Compound  Space group  Theory  V/N [Å³/atom]  lab value
Hg2ZnTe3  Imm2  PBE+D3  33.2  -
TiScN2  #123  PBE  10.5  -
Mn2SeSO8  #38  PBE  13.2  -
SiO2  P6322  MACE-MPA-0 (machine-learned potential)  16.3  SiO2 (P3121): volume 12.56 Å³/atom (diffraction)